Computed values

Formula; Symmetry; System; Theory; Remark; Calculated band gap [eV]; measured
α-CsCl; Pm-3m; -; LDA; -; 4.99; band gap = 8.2 eV
rhombohedral indium aluminum gallium oxide In2AlGaO6; R3; -; HSE06; -; 3.83; -
monoclinic Hf3S2Se2Te2; C2/m; sheet, 1L; rev-vdW-DF2; doubtful: the gap is so narrow that the bands may be crossed or inverted; 0.02; -
trigonal MoSeTe; P-3m1; sheet, 2L; revTPSS; -; 0.68; -
chalcopyrite-type NaPN2 (110) surface; -; slab thickness = 8.8 Å; PBEsol; -; 2.94; -
BiSb3O2S4; -; sheet; HSE06+D3(BJ); -; 2.60; -
tetragonal Cd3STe2; I-4m2; -; HSE06@PBE; -; 1.16; -
tetragonal scandium indium nitride Sc2InN3; I4/mmm; -; vdW-DF-cx; -; 0.46; -
body-centered cubic potassium (110) surface; -; slab thickness = 7.5 Å; PBEsol; -; 0.00; bulk K (Im-3m): band gap = 0 eV (a metal, no gap)
Cu2Bi2Al2S3Cl8; P63/m; sheet, 2 layers; PBE; -; 1.30; -
BAlN2; -; (11-20) film, with a thickness of about 9 Å, orientation given in the ordered crystal's own axes; AM05; doubtful; 1.92; -
ordered SnSe1.5S0.5; -; sheet; WC; -; 0.74; -